Computed values

r2SCAN meta-GGA run on orthorhombic ZnSnN₂ (Pmc2₁) finished: V/N = 13 A^3/atom
r2SCAN meta-GGA run on tetragonal CuO₂ (P4₂/mnm) finished: net magnetization = 0.0 μ_B/atom
r2SCAN meta-GGA run on tetragonal CaNi₄P₃ (P4/mmm), (102) facet finished: energy of adsorption of CO (r²SCAN meta-GGA) = -1.44 eV
r²SCANh run on defect chalcopyrite MnGa₂S₄ finished: theoretical bandgap energy = 3.5 eV; vs experiment: band gap = 3.47 eV (single crystal, in the basal plane, spectroscopic ellipsometry)